We ran HSE06@PBE on trigonal ordered Ga<sub>0.5</sub>Al<sub>0.5</sub>N in #156 (+2.4% uniaxial strain along [1-100]) and found that its theoretical band gap is 3.72 eV.
We ran HSE06 on trigonal Mo1 Se2 Te2 W1 in #156 (at 1.5 GPa) and found that its theoretical band gap is 0.89 eV.
When orthorhombic O2 Si1 in #46 is calculated with HSE06@PBE, the theoretical band gap is 7.44 eV. Experimentally, O2 Si1 (amorphous, fused silica) has a band gap of 9.0 eV (298 K).
We ran GGA-PBE on monoclinic Cr1 Mo1 O6 in #11 and found that its theoretical band gap is 1.28 eV.
We ran GLLB-SC on cubic BaSnO<sub>3</sub> in #221 (-0.5% uniaxial strain along [001]) and found that its theoretical band gap is 2.40 eV. In experiments on unstrained BaSnO3 (cubic perovskite, Pm-3m), the band gap is 3.17 eV (single crystal, 5 K, optical absorption).
We ran GW (G0W0 from PBEsol) on 2H-AlP and found that its theoretical band gap is 2.76 eV. Experimentally, AlP (F-43m) has a band gap of 2.45 eV (300 K, indirect absorption edge).
We ran PBE+U on monoclinic Fe1 H2 In1 Se4 in #6 and found that its theoretical band gap is 0.00 eV.
When In2GaAlN4 in P1 (P1 order with 56% unlike pairs) is calculated with HSE06, the theoretical band gap is 1.66 eV.
When trigonal C6 Si5 Sn1 in #156 is calculated with r2SCAN+D3(BJ)-ATM, the theoretical band gap is 1.06 eV.
When tetragonal ZrO<sub>2</sub> (+2% uniaxial strain along [100], other dimensions held) is calculated with GLLB-SC, the theoretical band gap is 6.98 eV. Experimentally, unstrained ZrO2 (tetragonal, P42/nmc) has a band gap of 5.8 eV.
When a sheet of Hf2 S6 Zr1 is calculated with rev-vdW-DF2, the theoretical band gap is 1.12 eV.
When trigonal Cd1 Hg1 S4 Zn2 in #156 (-1% biaxial strain in the (0001) plane) is calculated with HSE06, the theoretical band gap is 1.66 eV.
When rhombohedral Bi1 S2 Tl1 in #166 (-1.2% uniaxial strain along [11-20]) is calculated with LDA, the theoretical band gap is 0.00 eV. Experimentally, unstrained Bi1 S2 Tl1 (R-3m) has a band gap of 0.4 eV.
We ran WC on trigonal Cd1 Cu1 Ga1 O3 in #156 and found that its theoretical band gap is 0.00 eV.
When Sr3Ga2O5Cl2 in I4/mmm is calculated with LDA, the theoretical band gap is 1.99 eV.
When a sheet of Pt4Tl2Bi3Cl3 is calculated with GGA-PBEsol, the theoretical band gap is 1.34 eV.